DFT results

monoclinic Ba$_{2}$NiMnClF$_{7}$ (P2$_{1}$/m) | HSE06 | maximum absolute local magnetic moment on Mn (atomic-sphere integration) 4.19 μ_B | maximum absolute local magnetic moment on Ni (atomic-sphere integration) 1.73 μ_B
monoclinic Na$_{2}$TiO$_{2}$F (C2/m) | HSE06 | maximum absolute local magnetic moment on Ti (atomic-sphere integration) 0.69 μ_B
orthorhombic SrDy$_{2}$CuO$_{5}$ (Pnma) | HSE06 (remark: 4f moments left out) | maximum absolute local magnetic moment on Cu (atomic-sphere integration) 0.71 μ_B
triclinic CsCuScBr$_{6}$ (P1) | HSE06 | maximum absolute local magnetic moment on Cu (atomic-sphere integration) 0.57 μ_B
monoclinic chromium(V) fluoride (P2$_{1}$) | HSE06 | maximum absolute local magnetic moment on Cr (atomic-sphere integration) 0.83 μ_B
orthorhombic nickel(III) phosphate (Cmcm) | HSE06 | maximum absolute local magnetic moment on Ni (atomic-sphere integration) 1.99 μ_B | maximum absolute local magnetic moment on O (atomic-sphere integration) 0.27 μ_B
hexagonal iron(III) phosphate (P6$_{3}$mc) | HSE06 | maximum absolute local magnetic moment on Fe (atomic-sphere integration) 3.90 μ_B | maximum absolute local magnetic moment on O (atomic-sphere integration) 0.11 μ_B; vs experimental value: FePO4 (Pnma): ordered moment = 4.15 μB (for Fe, at 2 K, by neutron diffraction, on a powder)
monoclinic Ba$_{2}$CaBi$_{2}$CuF$_{14}$ (C2/c) | HSE06 | maximum absolute local magnetic moment on Cu (atomic-sphere integration) 0.82 μ_B